DFT results

Nb3Te4 (P63/m) was studied in optB88-vdW, where its DOS within ~0.4 eV of EF equals 0.481 states/eV per atom. Within DFT (r2SCAN), a vanadium atom occupying a scandium lattice site in rock-salt scandium nitride (Fm-3m) (1 in 16) is found to have a DOS within ~0.4 eV of EF of 0.135 states/eV per atom, a near-EF spin polarization of 73.12 %, a total magnetic moment per cell of 1.841 μB and a largest single-site spin moment (m_max) of 1.460 μB. A cobalt atom occupying a rhodium lattice site in cubic Ti5Rh3 (Im-3m) (1 in 12) was studied in hybrid DFT (HSE06), where its DOS within ~0.4 eV of EF equals 0.846 states/eV per atom. A nitrogen atom occupying a carbon lattice site (site 2 of 2) in β-diniobium carbide (1 in 9) was studied in rVV10, where its DOS within ~0.4 eV of EF equals 0.455 states/eV per atom. Within HISS, orthorhombic PtFe (Pmma) is found to have a DOS within ~0.4 eV of EF of 0.382 states/eV per atom, a near-EF spin polarization of -44.53 % and a largest single-site spin moment (m_max) of 3.458 μB. When PtFe (P4/mmm) is measured, the ordered moment is 2.8 μB (for Fe). Cl substituting for S in Sc2BiS (R-3m) (1 in 7) was studied in DFT-PBEsol, where its DOS within ~0.4 eV of EF equals 0.540 states/eV per atom. Within MS-PBEl, IrGaO4 (I41md) is found to have a DOS within ~0.4 eV of EF of 0.362 states/eV per atom. Within DFT-PBEsol, orthorhombic BIn3Sb2As2 (Cmm2) is found to have a DOS within ~0.4 eV of EF of 0.164 states/eV per atom. A zinc atom occupying a copper lattice site (site 1 of 2) in orthorhombic Cu3SbS4 (Pmn21) (1 in 12) was studied in hybrid DFT (HSE06), where its DOS within ~0.4 eV of EF equals 0.180 states/eV per atom. Within WC, LaCdGa2Al4 (P4/mmm) is found to have a DOS within ~0.4 eV of EF of 0.381 states/eV per atom. A palladium atom occupying a zirconium lattice site in rock-salt zirconium nitride (1 in 16) was studied in DFT-PBEsol, where its DOS within ~0.4 eV of EF equals 0.319 states/eV per atom. C substituting for Se in Ti5Se4 (I4/m) (1 in 12) was studied in hybrid DFT (HSE06), where its DOS within ~0.4 eV of EF equals 0.513 states/eV per atom. A nickel atom occupying a gold lattice site (9-fold site) in orthorhombic Sr3Mg4Au4 (Immm) (1 in 12) was studied in DFT-PBEsol, where its DOS within ~0.4 eV of EF equals 0.489 states/eV per atom. Pd3Te4 (C2/m) was studied in DFT-PBEsol, where its DOS within ~0.4 eV of EF equals 0.498 states/eV per atom. Within HISS, a nitrogen atom occupying a carbon lattice site in hexagonal TiTaAlC (P-6m2) (1 in 8) is found to have a DOS within ~0.4 eV of EF of 0.256 states/eV per atom. Within DFT-PBEsol, a tungsten atom occupying a scandium lattice site in NiAs-type scandium monotelluride (P63/mmc) (12.5% W) is found to have a DOS within ~0.4 eV of EF of 0.673 states/eV per atom. An aluminum atom occupying a cobalt lattice site (site 2 of 5) in rhombohedral Co5Pd2Ni (R3m) (20% Al) was studied in MS-B86bl, where its DOS within ~0.4 eV of EF equals 0.924 states/eV per atom, its near-EF spin polarization equals -58.54 %, its total magnetic moment per cell equals 8.055 μB and its largest single-site spin moment (m_max) equals 1.930 μB. A neutral platinum-on-calcium antisite in orthorhombic CaPtAl (Pbcm) (24-atom cell) was studied in hybrid DFT (HSE06), where its DOS within ~0.4 eV of EF equals 0.354 states/eV per atom. NbSe2 (P63/mmc) was studied in GFN1-xTB (tight binding), where its DOS within ~0.4 eV of EF equals 1.007 states/eV per atom. Ag substituting for Pt in Ir3Pt (C2/m) (1 in 9) was studied in DFT (r2SCAN), where its DOS within ~0.4 eV of EF equals 1.006 states/eV per atom. rhombohedral Au6Zn8Sn (R-3) was studied in hybrid DFT (HSE06), where its DOS within ~0.4 eV of EF equals 0.219 states/eV per atom. Mo substituting for Mn in TiW2Mn (P4/nmm) (25% Mo) was studied in hybrid DFT (HSE06), where its DOS within ~0.4 eV of EF equals 0.477 states/eV per atom. A neutral carbon vacancy in monoclinic Sn2Ge3C (Cm) (30-atom cell) was studied in hybrid DFT (HSE06), where its DOS within ~0.4 eV of EF equals 0.203 states/eV per atom. Within SOGGA, a manganese atom occupying a scandium lattice site in cubic ScCuZnAl (F-43m) (1 in 8) is found to have a DOS within ~0.4 eV of EF of 0.316 states/eV per atom, a near-EF spin polarization of 3.59 %, a total magnetic moment per cell of 4.306 μB and a largest single-site spin moment (m_max) of 3.524 μB.